Computed values

DFT-r2SCAN run on AlPd2Cu (space group P4/mmm, No. 123) finished: heat of formation = -0.63 eV per atom
MACE-MPA-0 (machine-learned potential) run on ZrCoCu4 (space group F-43m, No. 216) finished: incompressibility = 152 GPa
DFT (LDA) run on CdPbTeO6 (space group P312) finished: electronic DOS in a window of about ±0.2 eV centered on the Fermi energy = 0.458 states/eV per atom
DFT-HSE06 run on KBiSSe (space group Cm, No. 8) finished: heat of formation = -0.83 eV per atom
DFT (LDA) run on CS2 (space group P42/mnm, No. 136), at p = 2 GPa finished: average volume per atom = 19.1 Å3/atom
DFT-HSE06 run on La3LuSc2O9 (space group P3m1, No. 156), -1% (0001) biaxial strain finished: average volume per atom = 13.9 Å3/atom
DFT-r2SCAN run on SrCaIrPtSn4 (space group Amm2, No. 38) finished: electronic DOS in a window of about ±0.2 eV centered on the Fermi energy = 0.372 states/eV per atom
MACE-MPA-0 (machine-learned potential) run on Au4CuBi4 (space group I-42m) finished: heat of formation = -0.01 eV per atom
DFT-r2SCAN run on HgCd2SSe2 (space group Cm) finished: theoretical minimum direct band gap = 0.547 eV
DFT-HSE06 run on TiCrSb (space group Pnma), on the lattice of ZrCrSb (remark: doubtful) finished: theoretical band gap = 0.00 eV
SevenNet-l3i5 (machine-learned potential) run on LiLa2RuO6 (space group C2/m, No. 12), -1.2% (001) biaxial strain finished: average volume per atom = 12.4 Å3/atom [experimental value: unstrained LiLa2RuO6 (P21/c): volume = 12.20 Å³/atom (diffraction)]
DFT-HSE06 run on Hf6MoCu (space group Pmmm, No. 47), lattice fixed to that of Ti6MoCu finished: electronic DOS in a window of about ±0.2 eV centered on the Fermi energy = 0.620 states/eV per atom
HISS run on MgCdRh8Zn4Ge2 (space group I4/mmm) finished: average volume per atom = 13.7 Å3/atom
DFT-PBEsol run on Co4Ag3 (space group I4/mmm) finished: magnetic moment per atom = 0.94 μB per atom
DFT-HSE06 run on CoWSb2 (space group P63/mmc, No. 194) finished: theoretical band gap = 0.00 eV
SCAN+rVV10 run on Nb5Ru (space group P4/mmm, No. 123), +2% (001) biaxial strain finished: electronic DOS in a window of about ±0.2 eV centered on the Fermi energy = 0.748 states/eV per atom